Computed values

tetragonal Pt5SnSb (P4/mmm, tetragonal), at 12 GPa
functional: DFT (r2SCAN)
lattice constant a: 3.939 Å
lattice constant c: 7.544 Å
density: 17.25 g/cm³
mean distance to the nearest neighbour: 2.683 Å
shortest distance from Sn to its first shell of neighbours: 2.785 Å
longest distance from Sn to its first shell of neighbours: 2.815 Å

monoclinic lithium orthovanadate (C2/m, monoclinic)
functional: GW (G0W0@r2SCAN)
calculated smallest direct gap: 2.442 eV
observed: Li3VO4 (Pmn21): optical gap 3.87 eV (single crystal, UV-visible transmission edge)

2H-tungsten disulfide (P6_3/mmc, hexagonal)
functional: rVV10
calculated band gap: 0.9 eV
observed: band gap 1.4 eV (indirect, bulk)

trigonal LiIrS2 (P-3m1, trigonal)
functional: TM
calculated band gap: 1.2 eV

Co2SiGe (Cm), -1.6% uniaxial strain along [001]
functional: DFT (PBEsol)
calculated band gap: 0.0 eV

KSbI4 (C2/m), +1.5% biaxial strain in the (100) plane
functional: evGW0@r2SCAN
calculated smallest direct gap: 2.901 eV

tetragonal Pt3AuPd2Cu6 (I4mm, tetragonal), +3% biaxial strain in the (100) plane
functional: DFT (PBEsol)
volume: 14 Å³ per atom

trigonal Ba3ZnTaNbO9 (P3m1, trigonal), on the lattice of Sr3ZnTaNbO9
functional: DFT (PBEsol)
calculated band gap: 3.0 eV